DFT results

P2 Sr1 Zn2 (P-3m1) / G0W0 with the Wannier-Mott model (from r²SCAN) / energy of the lowest direct exciton by G0W0 and the Bethe-Salpeter equation: 1.85 eV
C₅H₁₀PN (Pm) / r²SCAN+D4 / net magnetic moment: 0.00 μB per atom
ordered InSb₀.₂₅As₀.₇₅ (I-42m) / HSE06 / theoretical least direct gap: 0.21 eV
Au1 Pt3 (Pm-3m) / r2SCAN / volume: 15.8 Å³ per atom
Al1 Au1 Y1 (P-6m2) / r2SCAN / volume: 21.1 Å³ per atom
Ba1 C1 Cd1 F2 O3 (P6₃/mmc) / r2SCAN / formation energy: -2.49 eV per atom
Ba2 Cu1 O6 U1 (I4/m) / r²SCAN+U / formation energy: -2.84 eV per atom
YPt4Zn8 (I4/mmm) / PBE / density: 10.91 g/cm³ / energy above competing phases: 29 meV/atom / cohesive energy: 3.23 eV/atom / states at Fermi level: 0.41 per eV per atom
Br4 Cr1 V1 (C2/c) / r²SCAN+U / largest altermagnetic splitting: 0.16 eV / mean altermagnetic splitting: 0.032 eV / lead of the best altermagnetic order over the best other: 6.6 meV per magnetic atom
Sc3Ti2AlGe2 (Cmcm) / PBE / largest atomic moment: 0.35 μB / magnetisation: 0.09 T / size of the spin polarisation at Fermi level: 0.0 % / lead of parallel spins over the best other order: 1 meV per magnetic atom
Hf3 Sb1 (Pm-3n) / PBE / net magnetic moment: 0.00 μB per atom
SnF4 (I4/mmm) / HSE06 / theoretical band gap: 5.67 eV
Fe3 Ru1 Si4 (Cmmm) / r2SCAN / net magnetic moment: 0.00 μB per atom
O3 Tl1 U1 (Pm-3m) / r2SCAN / rise of pressure for each kelvin at fixed volume and 300 K by r2SCAN: 2.80 MPa/K
Ag3 Nb1 S1 Se3 (R3m) / r²SCAN+rVV10 / volume: 28.2 Å³ per atom
FeMoCl6 (Cc) / r²SCAN+rVV10 / formation energy: -1.23 eV per atom
Cs2 Mn1 O2 (I4/mmm) / r²SCAN+rVV10 / volume: 26.4 Å³ per atom
LaIn7 (P4/mmm) / r2SCAN / bulk modulus: 48 GPa
K2 O1 Sb2 Ti2 (I4/mmm) / r2SCAN / density: 4.27 g/cm³ / energy above competing phases: 12 meV/atom / cohesive energy: 3.95 eV/atom / states at Fermi level: 0.15 per eV per atom
Be1 Cu4 Sc1 (P6₃mc) / r2SCAN / volume: 12.5 Å³ per atom
As1 Ga2 Rh5 (Pbam) / r2SCAN / net magnetic moment: 0.00 μB per atom
lithium indium ditelluride (I4/mcm) / r2SCAN / volume: 30.1 Å³ per atom
Ni1 O4 Rb3 (I-42m) / r2SCAN / density: 3.76 g/cm³ / cohesive energy: 3.38 eV/atom
ZrTaOsIr (Cmcm) / PBE / theoretical band gap: 0.00 eV
Cu1 F6 Tl1 (R-3) / r²SCAN+rVV10 / largest atomic moment: 1.22 μB / magnetisation: 0.00 T / lead of parallel spins over the best other order: -4 meV per magnetic atom
Bi2 Pd1 (I4/mmm) / r²SCAN+rVV10 / density: 11.79 g/cm³ / energy above competing phases: 49 meV/atom / cohesive energy: 3.35 eV/atom / states at Fermi level: 0.42 per eV per atom [measured: density 11.87 g/cm³ (β, X-ray density)]
Cs2 I1 O6 (Cmmm) / r2SCAN / net magnetic moment: 0.17 μB per atom
Mn1 Na2 P1 (Cmcm) / r2SCAN / largest atomic moment: 3.53 μB / magnetisation: 0.00 T / size of the spin polarisation at Fermi level: 0.0 % / lead of parallel spins over the best other order: -77 meV per magnetic atom
CrF2 (Pna21) / r²SCAN+U+rVV10 / density: 3.97 g/cm³ / energy above competing phases: 32 meV/atom [measured: CrF2 (P21/c): density 3.79 g/cm³ (298 K)]
L21 Co₂NbSn / r2SCAN / largest atomic moment: 1.45 μB / magnetisation: 0.60 T / size of the spin polarisation at Fermi level: 93 % / lead of parallel spins over the best other order: 85 meV per magnetic atom [measured: saturation moment per atom 0.172 μB]
Br1 I2 Li6 N1 (I4/m) / r2SCAN / density: 3.27 g/cm³ / energy above competing phases: 10 meV/atom / cohesive energy: 2.90 eV/atom
Ru2 Sm1 (Fd-3m) / PBE / volume: 18.4 Å³ per atom [measured: volume 18.03 Å³/atom (diffraction)]